Computed values

formula & space group & system & experimental value & functional & remark & result \\
\hline
hunchunite (PbAu2) & - & - & - & PET-OMAD-S (machine-learned potential) & without LO-TO splitting & highest zone-center phonon 177 cm⁻¹ \\
tetragonal Zr8N5 & P-4m2, tetragonal & - & - & AM05 & doubtful: it includes the strain energy of another functional's geometry & formation energy -1.62 eV per atom \\
tetragonal GeSe2 (germanium diselenide) & I-42d, tetragonal & - & GeSe2 (P21/c): band gap = 2.5 eV (crystalline) & DFT (PBE) & - & calculated smallest direct gap 1.684 eV \\
orthorhombic InPt2P & Pmn2_1, orthorhombic & +2% [001] uniaxial strain & - & PET-OMAD-S (machine-learned potential) & - & volume 16.8 Å³ per atom \\
monoclinic Nb3Ta2HfC6 & Cm, monoclinic & under biaxial strain of +3% in the (100) plane, other dimensions fixed & - & r2SCAN meta-GGA & - & density of states within about 0.4 eV of the Fermi level 0.320 states/eV per atom \\
orthorhombic NiV3C3 & Cmcm, orthorhombic & - & - & DFT (PBE) & - & largest spin moment on one atom 0.000 μB \\
trigonal HfSi4C5 & P3m1, trigonal & - & - & DFT (PBEsol) & - & density 5.134 g/cm³; mean distance to the nearest neighbour 1.916 Å; lattice constant a 3.152 Å; lattice constant c 13.19 Å; mean distance from the Hf site to its 4 nearest neighbours 2.102 Å \\
hexagonal MnTe (manganese telluride) & P6_3/mmc, hexagonal & P = 4 GPa & MnTe (P63/mmc): ordered moment = 4.62 μB (for Mn, at 2 K, by neutron diffraction, on a single crystal) & HSE06 hybrid DFT & - & largest spin moment on one atom 4.153 μB \\
tetragonal K2GeBr6 & P4/mnc, tetragonal & fixed K2SnBr6 cell & - & HSE06@PBE & - & calculated band gap 2.03 eV \\
AuNaTe4 & P2/c & - & - & DFT (PBE) & - & calculated smallest direct gap 0.805 eV \\
hexagonal AsVSe4 & P-6m2, hexagonal & - & - & PBE+D3(BJ) & - & formation energy -0.25 eV per atom \\
trigonal Fe2Si (diiron silicide) & P-3m1, trigonal & - & Fe2Si (phase not stated): formation enthalpy = -77.9 kJ/mol & DFT (PBEsol) & doubtful: it includes the strain energy of another functional's geometry & formation energy -0.46 eV per atom \\
Cu3AsS4 & Pmn21 & -1.6% biaxial strain in the (001) plane & Cu3AsS4 (Pmn21): a = 7.399, b = 6.428, c = 6.145 Å (single crystal, 293 K, single-crystal XRD, on the paper's own axes); unstrained Cu3AsS4 (enargite, Pmn21): density = 4.5 g/cm³ (specific gravity) & r2SCAN meta-GGA & - & lattice constant a 7.253 Å; lattice constant b 6.301 Å; lattice constant c 6.180 Å; density 4.630 g/cm³; mean distance to the nearest neighbour 2.239 Å; shortest distance from S to its first shell of neighbours 2.217 Å \\
trigonal Te & P3121 & +1.5% biaxial strain in the (0001) plane & unstrained Te (P3121): volume = 34.00 Å³/atom (diffraction) & PBE+D3(BJ) & - & volume 32.7 Å³ per atom \\
monoclinic Li2AgNaH8N4 & C2, monoclinic & - & - & HSE06@PBE & - & calculated smallest direct gap 4.117 eV \\
tetragonal MoWO6 & P4/mmm, tetragonal & - & - & LAK & - & calculated smallest direct gap 0.722 eV \\
SbAsSe2Te & - & sheet & - & r2SCAN meta-GGA & doubtful & ionization energy 5.57 eV \\
MoSSe & P-6m2 & +3% uniaxial strain along [11-20], other dimensions held & MoSSe (P3m1): optical gap = 1.78 eV (film, 1 layer, 0 K, photoluminescence of the neutral exciton) & HSE06@PBE & - & calculated band gap 0.95 eV \\
trigonal Nb3SnPb2O9 & P-3m1, trigonal & (0001)-plane biaxial strain: +1.6% & - & DFT (PBEsol) & - & volume 13.2 Å³ per atom \\
zincblende aluminum phosphide & F-43m, cubic & - & band gap = 2.43 eV (zincblende, 300 K, indirect) & GW (G0W0 from PBE) & - & calculated band gap 2.34 eV \\
trigonal AlInN2 & P3m1, trigonal & +1% [0001] uniaxial strain & - & DFT (PBEsol) & - & volume 13.0 Å³ per atom \\
orthorhombic Sn2HfSiO8 & Cmm2, orthorhombic & -2.25% [010] uniaxial strain & - & DFT-LDA & - & electron effective mass 0.32 electron masses \\
orthorhombic Sn2Cu3Ni3 & Pmm2, orthorhombic & (001)-plane biaxial strain: +1% & - & DFT (PBE) & - & calculated band gap 0.00 eV \\
hexagonal WN2 (tungsten dinitride) & P6_3/mmc, hexagonal & -2.4% [0001] uniaxial strain & - & MS2 & - & calculated smallest direct gap 1.576 eV \\
alpha-silicon nitride & - & (0001)-plane biaxial strain: -2.25% & unstrained Si3N4 (P31c): volume = 10.49 Å³/atom (diffraction) & GFN1-xTB (tight binding) & - & volume 11.1 Å³ per atom \\
tetragonal HfZrO4 (HZO) & P4/nbm, tetragonal & - & - & HSE06 hybrid DFT & - & calculated band gap 5.48 eV \\
orthorhombic Zr2SrBaO6 & Amm2, orthorhombic & [010]–[001] shear strain: +3% & - & SevenNet-l3i5+D3(BJ) (machine-learned potential) & - & energy relative to the unstrained cell 2.781 meV/atom; shear stress 2.277 GPa \\
orthorhombic NbBiSr2O6 & Amm2, orthorhombic & - & - & SevenNet-0 (machine-learned potential) & - & shear modulus (Hill average) 10.50 GPa; Young's modulus (Hill average) 28.90 GPa; Poisson's ratio (Hill average) 0.376; longitudinal speed of sound in a polycrystal 3.674 km/s; transverse speed of sound in a polycrystal 1.639 km/s; elastic Debye temperature 190.0 K \\
Ta2V2CN3 & P-6m2 & - & - & DFT (PBE) & - & density 10.68 g/cm³; mean distance to the nearest neighbour 2.132 Å; lattice constant a 3.019 Å; lattice constant c 10.21 Å; mean distance from the V site to its 6 nearest neighbours 2.106 Å \\
orthorhombic HfSnO4 & Cmmm, orthorhombic & - & - & DFT (PBEsol) & - & bulk modulus 209 GPa \\
rhombohedral InScN2 & R-3m, rhombohedral & - & - & DFT (PBEsol) & without LO-TO splitting & highest zone-center phonon 582 cm⁻¹ \\
rhombohedral FeMgRb2F6 & R-3m, rhombohedral & - & - & PBE+U & - & largest spin moment on one atom 3.780 μB \\